InCa2KI6 (R3) / PBEsol / Voigt–Reuss–Hill shear modulus 5.64 GPa / modulus of elasticity (Hill average) 15.28 GPa / C11 26.37 GPa / C12 16.83 GPa / C13 13.80 GPa
GaAl3PSb3 (Amm2) / PBEsol / Voigt–Reuss–Hill shear modulus 31.08 GPa / modulus of elasticity (Hill average) 78.96 GPa / highest phonon frequency at q = 0 for the cell used in the calculation 374.8 cm-1 / Voigt-Reuss-Hill Poisson ratio ν_VRH 0.271 / H_V (empirical estimate) 4.692 GPa / longitudinal sound velocity v_l (polycrystalline) 4.824 km/s
VZr2B4 (Immm), -1.2% equibiaxial strain in (001) / r2SCAN / DOS near E_F (about ±0.2 eV) 0.395 states/eV per atom / energy difference ΔE with respect to the unstrained lattice 3.732 meV atom⁻¹ / mean in-plane stress σ_∥ (positive = tensile) -4.662 GPa
tetragonal barium peroxide (I4/mmm), -1% strain applied along the [100] axis / DD-r²SCANH / computed band gap 5.2 eV
Ga2AgLiSe4 (I-4) / PBEsol / computed band gap 1.2 eV; vs expt.: Li0.5Ag0.5GaSe2 (alloy, I-42d): band gap 2.2 eV
ordered Ba0.25Sr0.75O (Pm-3m), +2% equibiaxial strain in (001) / optB88-vdW (remark: without LO-TO splitting) / highest-frequency Γ mode without LO–TO splitting 323 cm-1
AgPtSc (I4mm) / rev-vdW-DF2 / V/N 18 Å³/atom
Bi2Mg2O7 (C2/m) / PBEsol / V/N 15 Å³/atom
chromium dioxide (R3m) / HSE06+D3(BJ) / computed band gap 0.7 eV
MoMn3 (Immm), -1.6% equibiaxial strain in (001) / PBEsol / total magnetic moment per atom 0.8 Bohr magnetons per atom
ordered Ge0.25Si0.75 (C2/m), keeping the SnSi3 lattice / r2SCAN / computed direct band gap 0.944 eV
AlKS2 (R-3m) / SOGGA / CBM effective mass 0.39 m_e